DFT results

crystal & space group & case & functional & remark & result & experimental value \\
\hline
SnPSe$_3$ & Pc & - & mTASK & - & calculated maximum gap around the Fermi energy 1.900 eV; calculated electronic gap between occupied and empty levels 1.900 eV & band gap = 2.0 eV (77 K) \\
Sc$_4$AlN$_5$ & I4/m & $\mathrm{Cd_{Sc}}$, 1 of 12 replaced & GGA-PBEsol & - & calculated maximum gap around the Fermi energy 0.600 eV; calculated electronic gap between occupied and empty levels 0.000 eV & - \\
ZrCl$_2$I$_2$ & P2/c & $\mathrm{S_{Cl}}$, 1 of 12 replaced & LDA & - & calculated maximum gap around the Fermi energy 1.431 eV; calculated electronic gap between occupied and empty levels 0.278 eV & - \\
Na2CuAs & Cmcm & neutral Cu vacancy, 32-atom cell & LDA & doubtful & calculated maximum gap around the Fermi energy 0.397 eV & - \\